Calculated properties

## calcium orthogermanate [Pnma]
HSE06 hybrid DFT results
net magnetization: 0.00 μ_B/atom

## ordered Na1.5Li1.5CrF6 [Ia-3d]
r2SCAN+U results
atomic volume: 11.5 A^3/atom
expt.: volume = 11.71 Å³/atom (diffraction)

## (0 0 1) ordered HfPtCuIn0.5Al0.5 surface [P-4m2]
r2SCAN meta-GGA results
E_surf: 1.87 J/m^2

## Rh2(TeO3)3 [Pnma]
r2SCAN meta-GGA results
E_form: -0.97 eV per atom

## ordered AgInTe1.5S0.5 [C2]
DD-RSH-CAM with spin-orbit coupling results
theoretical E_g^dir − E_g (DD-RSH-CAM): 0.00 eV

## Na11La3H8O6 [Cmmm]
PBEsol, at the ground state's structure results
predicted Ce³⁺ 5d level position below the host CBM: 0.30 eV

## Na16Hg3Te8 [R3m]
r2SCAN+rVV10 results
bulk modulus K: 21 GPa

## YAlGeTe [P-3m1]
r2SCAN meta-GGA results
net magnetization: 0.00 μ_B/atom

## Cd2Si2SbAs3 [C2], (110) surface, against: TiO2
band alignment (HSE06, as a correction to r2SCAN+rVV10) results
HSE06 conduction band offset at the most stable surface relative to rutile TiO2: 0.91 eV
hole barrier height from rutile TiO2 (HSE06): -3.17 eV
min(CBO, VBO) with respect to rutile TiO2 (HSE06): -3.17 eV

## MnFe6Al3 [P21/m]
r2SCAN meta-GGA results
density: 6.24 g/cm3
decomposition energy ΔE_d (compound minus competing phases): 69 meV per atom
atomisation energy per atom: 4.35 eV per atom
density of states at the Fermi level: 0.49 per eV per atom

## Cs2MgSe2 [Ibam]
r2SCAN+rVV10 results
theoretical bandgap energy: 2.87 eV

## (10-10) Hf2V3Re surface [P63/mmc]
r2SCAN meta-GGA results
E_surf: 2.45 J/m^2